Calculated properties

DFT-PBEsol run on γ-Si3N4 (Fd-3m) finished: lattice constant a = 7.746 Å, density = 4.009 g/cm³, mean distance to the nearest neighbour = 1.807 Å; vs experiment: a = 7.734 Å (γ (cubic spinel), synchrotron radiation), density 3.93 g/cm³ (cubic spinel, approximate, high-pressure phase metastable at ambient pressure)
DFT-PBEsol run on InGa2N3 (Cm, #8) finished: electron effective mass = 0.10 electron masses
DFT-PBE run on HfTaC2 (R-3m, #166) finished: formation energy = -0.8 eV per atom
rigid-ion Morse (force field) run on BaSr2Sn3O9 (P-3m1, #164) finished: lowest optical phonon at the zone centre (negative if imaginary) = 98.63 cm⁻¹
DFT-PBEsol run on ScInN2 (C2/m, #12), -2.25% biaxial (001) strain at constant perpendicular cell length (remark: without LO-TO splitting) finished: highest zone-center phonon = 620 cm⁻¹
HSE06@PBE run on wurtzite ZnO (P63mc, #186) finished: theoretical band gap = 2.5 eV; vs experiment: band gap 3.37 eV (powder, 10 K, photoluminescence)
SevenNet-l3i5 (machine-learned potential) run on NaGe (Fd-3m, #227) finished: formation energy = 0.0 eV per atom
GFN1-xTB (tight binding) run on Pt (Fm-3m) finished: elastic constant C11 = 196.9 GPa, elastic constant C12 = 189.8 GPa, elastic constant C44 = -15.74 GPa; vs experiment: C11 347 GPa (cubic, single crystal, 298 K), C12 250.7 GPa (fcc, 298 K), C44 76 GPa (fcc)
DFT-PBEsol run on hexagonal CuSe, +1% equibiaxial strain in (0001) finished: lattice constant a = 4.000 Å, lattice constant c = 17.11 Å, density = 5.989 g/cm³, mean distance to the nearest neighbour = 2.366 Å, shortest distance from Cu to its first shell of neighbours = 2.309 Å, longest distance from Cu to its first shell of neighbours = 2.440 Å; vs experiment: unstrained CuSe (P63/mmc): density 5.99 g/cm³ (298 K); unstrained CuSe (klockmannite (covellite type), P63/mmc): a = 3.939, c = 17.25 Å
DFT-PBEsol run on In3Al2GaP3As3 (Cm, #8), -2% uniaxial deformation along [001] finished: longest distance from In to its first shell of neighbours = 2.614 Å, mean transverse strain = 0.552 %
DFT-PBEsol run on CoNi3Al4 (R3, #146) finished: formation energy = -0.6 eV per atom
rev-vdW-DF2 run on ZrTi3NbN5 (I4mm, #107), -1.2% equibiaxial strain in (001) (remark: doubtful) finished: energy relative to the unstrained cell = 6.550 meV/atom
DFT (r2SCAN) run on Pb3ZrTi2O9 (Pm, #6), -0.5% uniaxial deformation along [010] finished: theoretical smallest direct gap = 2.617 eV
PET-OMat-S (machine-learned potential) run on ZrNb4N5 (I4/mmm, #139) finished: volume = 11 Å³ per atom
HSE06@PBE run on Si2O3H2 (R-3, #148), +2.4% uniaxial deformation along [0001], cell otherwise fixed finished: theoretical band gap = 8.2 eV
rev-vdW-DF2 run on HfCl3 (R-3) finished: density = 5.081 g/cm³, mean distance to the nearest neighbour = 2.509 Å, lattice constant a = 5.994 Å, lattice constant c = 17.95 Å, shortest distance from Hf to another atom = 2.509 Å
DFT (r2SCAN) run on γ′-Fe3NiN finished: magnetic moment = 1.8 μB per atom; vs experiment: saturation moment per atom 1.43 μB (powder)
PET-MAD-S 1.6 (machine-learned potential) run on Hf3CN2 (C2/m, #12), -2% equibiaxial strain in (001) finished: volume = 12 Å³ per atom
DFT-PBEsol run on 2H-CuInO2 finished: electron effective mass = 0.51 electron masses
DFT (r2SCAN) run on TaV2MoCN3 (P3m1, #156) finished: density of states at the Fermi level = 0.258 states/eV per atom
Stillinger-Weber (force field) run on CdHg3STe3 (Pmm2, #25), +1.5% uniaxial deformation along [100] finished: volume = 31 Å³ per atom
DFT-PBE run on alpha-quartz SiO2 (P3221) finished: volume = 13 Å³ per atom; vs experiment: volume 12.62 Å³/atom (diffraction)
DFT-PBE run on MgZnO2 (C2/c, #15) finished: formation energy = -2.0 eV per atom
optB88-vdW run on NbWS3Se (P3m1, #156), +2% biaxial (0001) strain at constant perpendicular cell length finished: density of states within about 0.2 eV of the Fermi level = 0.470 states/eV per atom
DFT (LDA) run on As, 2D sheet finished: lowest optical phonon at the zone centre (negative if imaginary) = 254.3 cm⁻¹
MS2 run on Ta2V3Si (P63/mmc, #194) finished: density of states within about 0.4 eV of the Fermi level = 0.968 states/eV per atom
DFT (LDA) run on Ag7AuIn4 (P-6m2, #187), under an applied pressure of 8 GPa finished: density of states within about 0.4 eV of the Fermi level = 0.222 states/eV per atom
PET-OMAD-S (machine-learned potential) run on In3AsSb2 (Imm2, #44) (remark: without LO-TO splitting) finished: highest zone-center phonon = 208 cm⁻¹
DFT-PBEsol run on Sc2InN3 (C2/m), +1.5% shear strain between [001] and [010] finished: mean distance to the nearest neighbour = 2.229 Å, shortest distance from N to its first shell of neighbours = 2.193 Å, longest distance from N to its first shell of neighbours = 2.326 Å
DFT-PBEsol run on ScSbSeTe2, 2D sheet, -2.4% in-plane biaxial strain (remark: without LO-TO splitting) finished: highest zone-center phonon = 259 cm⁻¹
RPBE run on Sr2TiCrO6 (P4/mmm, #123), -2.25% equibiaxial strain in (001) finished: density of states within about 0.2 eV of the Fermi level = 0.275 states/eV per atom, spin polarisation near the Fermi level = 99.45 %, largest spin moment on one atom = 1.815 μB
DFT-PBEsol run on wurtzite InAs (P63mc, #186) finished: lowest optical phonon at the zone centre (negative if imaginary) = 35.67 cm⁻¹